DFT results

## PtSeTe (space group P3m1)
rev-vdW-DF2 results
volume: 23.4 Å³/atom

## CuAu-ordered GaSb0.5As0.5
r2SCAN results
formation energy: -0.31 eV/atom

## ordered RuGe0.25Si0.75 (space group R3), -1.5% biaxial strain in the (0001) plane
PET-OMat-S (machine-learned potential) results
energy relative to the unstrained cell: 7.352 meV/atom
mean in-plane stress, positive in tension: -5.908 GPa

## MgZn3S3Se (space group R3m), +0.5% uniaxial strain along [1-100]
PBEsol results
mean transverse strain: -0.153 %

## GeYSbS4 (space group I-4m2), at 3 GPa
PBEsol results
change in volume: -3.955 %

## K2TaNbS6 (space group P4/mmm)
PBE results
formation energy: -0.97 eV/atom

## SrAlS2F (space group P4/mmm)
PBEsol results
density: 3.760 g/cm³
mean distance to the nearest neighbour: 2.332 Å
lattice constant a: 4.783 Å
lattice constant c: 3.816 Å
mean distance from the Sr site to its 22 nearest neighbours: 3.487 Å

## TiSnSe4, atomically thin sheet
r2SCAN results
work function: 5.87 eV

## Pd3Au (space group Pm-3m), on the lattice of Ag3Au
EAM (force field) results
lowest optical phonon at the zone centre (negative if imaginary): 81.80 cm⁻¹

## MgZnGe2O6 (space group R3), -1.2% uniaxial strain along [11-20]
LDA results
remark: doubtful
hole mass (harmonic mean over directions): 2.442 m_e

## Ru2Co2CuAl3 (space group P2/m), +3% biaxial strain in the (001) plane
SevenNet-0 (machine-learned potential) results
energy relative to the unstrained cell: 14.34 meV/atom
mean in-plane stress, positive in tension: 6.114 GPa

## BiSb3Te6 (space group Pm)
PBEsol0 results
calculated smallest direct gap: 0.782 eV
experiment: BiSb3Te6 (alloy, R-3m): band gap 0.17 eV (FTIR absorption edge)

## BaCaVO4 (space group I4mm)
PBEsol results
magnetic moment: 0.12 μB/atom

## LiLaHfZrO6 (space group I-4)
MACE-MPA-0 (machine-learned potential) results
remark: without LO-TO splitting
highest zone-center phonon: 782 cm-1

## ordered Mg0.5Zn0.5Se (space group Cm), +1.2% uniaxial strain along [001]
PBEsol results
longest distance from Mg to its first shell of neighbours: 2.595 Å
mean transverse strain: -0.404 %

## BaCoPtGa2 (space group P2_1/c)
PBE results
largest spin moment on one atom: 0.000 μB